DFT-PBEsol run on U₂Co₂In (space group #127) finished: length of lattice vector a = 7.325 Å, c-axis length = 3.231 Å, crystal density = 13.58 g/cm^3, avg. NN distance rNN = 2.684 Å, minimum nearest-neighbour distance = 2.640 Å; vs experiment: a = 7.361 Å (X-ray diffraction)